DFT results

Calculations on PtC2O4 (space group P21/c, no. 14) with optB88-vdW yield a calculated direct band gap of 1.262 eV. Calculations on TiCoPtAl (space group F-43m, no. 216) (+2.4% strain along the [001] axis, no transverse cell relaxation) with DFT-PBEsol yield a magnetization M of 0.39 Bohr magnetons per atom. With r2SCAN+D3(BJ), we obtain for C12H12N2Te2 (space group P-1) (-1.5% uniaxial strain along [001]) a volume of 11.2 Å³/atom. Measurements on unstrained C12H12N2Te2 (P-1) find a volume of 11.63 Å³/atom (93 K, diffraction). Calculations on LiTaO2 (space group P63/mmc, no. 194) with DFT-PBEsol yield a stiffness matrix element C13 of 47.90 GPa, a stiffness matrix element C33 of 257.6 GPa, a stiffness matrix element C44 of 64.89 GPa, a Poisson's ratio from the Hill-averaged bulk and shear moduli of 0.227, a longitudinal wave speed c_L in a polycrystal of 5.799 km s⁻¹ and a speed of sound (shear waves, polycrystal) of 3.446 km s⁻¹. With DFT-PBEsol, we obtain for TiNb6In (space group Amm2, no. 38) (at p = 4.5 GPa) an electronic density of states near the Fermi level (within about 0.2 eV) of 0.898 states/eV per atom. Calculations on Mn3CoFe6Ni6 (space group I4mm) with PBEsol+DMFT yield a largest local d moment surviving at long times in the paramagnet of 3.073 μB and a largest instantaneous d-shell moment m_inst of 3.359 μB. With DFT (LDA), we obtain for Sn2H2Cl4 (space group P21/c, no. 14) (biaxially strained by +2% in the (001) plane, cell otherwise fixed) a calculated direct band gap of 3.138 eV. Calculations on ordered Ba0.5Sr0.5Ga (space group P-1, no. 2) (P-1 ordering, 67% unlike pairs) with DFT-PBEsol (remark: doubtful: the cells may differ in a second way, such as a distortion that only some of them made, so their differences needn't come from the stated change) yield an electronic density of states near the Fermi level (within about 0.4 eV) of 0.778 states/eV per atom and a total-energy difference E − E(ordered Cmcm) of -2.176 meV per atom.